DFT results

As measured, ZnSe (P63mc) has a band gap of 2.8 eV (wurtzite, 300 K, direct). r2SCAN+D3(BJ) predicts that wurtzite ZnSe [P63mc] has a computed band gap of 2.02 eV. PBE+D3(BJ) gives monoclinic Al3AsPSb [Cm] a computed band gap of 0.72 eV. In the lab, unstrained Cd4Te5Zn (alloy, F-43m) shows a band gap of 1.57 eV (300 K, optical transmission cut-on). DFT-PBE gives orthorhombic Cd4Te5Zn [Imm2] (-3% biaxial strain in the (001) plane, other dimensions held) a computed Eg^dir of 0.811 eV. DFT-PBE gives hexagonal Bi2Hg [P6/mmm] an electronic density of states near the Fermi level (within about 0.2 eV) of 0.503 states/eV per atom, a Fermi-surface average of vF of 9.548 10⁵ m/s, a Hill shear modulus of 12.77 GPa, a Young's modulus E in the Hill approximation of 34.81 GPa, an elastic stiffness c11 of 63.17 GPa and an elastic stiffness c12 of 41.79 GPa. WC gives cubic Al3N4Ti [P-43m] an electronic density of states near the Fermi level (within about 0.2 eV) of 0.460 states/eV per atom. DFT-PBEsol gives MgCu2SnS4 [I-4] a harmonic average of the effective mass of holes over crystal directions of 0.256 mₑ. DFT-r2SCAN gives rhombohedral CdMgSe2 [R3m] (+1% biaxial strain in the (10-10) plane) (remark: without LO-TO splitting) a top zone-centre optical mode of 276 cm⁻¹. vdW-DF-cx gives cubic GeMgSr [F-43m] a harmonic average of the effective mass of holes over crystal directions of 1.837 mₑ, a Hill shear modulus of 18.11 GPa, a Young's modulus E in the Hill approximation of 46.53 GPa, an elastic stiffness c11 of 82.93 GPa and an elastic stiffness c12 of 12.53 GPa. GFN1-xTB (tight binding) predicts that monoclinic N4Ti3Zr [C2/m] (-0.75% uniaxial strain along [001]) has a V/N of 9.4 Å³ per atom. DFT-r2SCAN gives ZrWNi [Imma] (spins alternating (110) planes) a magnetic moment per atom of 0.00 μB/atom. In experiments on Mg (P63/mmc), the volume is 23.79 Å³/atom (diffraction). PET-OMat-S (machine-learned potential) gives hcp Mg (started as hcp) a V/N of 22.7 Å³ per atom. Measurements on unstrained O3W (P6/mmm) find a volume of 14.99 Å³/atom (diffraction). SevenNet-0 (machine-learned potential) gives hexagonal O3W [P6/mmm] (-1% biaxial strain in the (10-10) plane) a V/N of 15.4 Å³ per atom.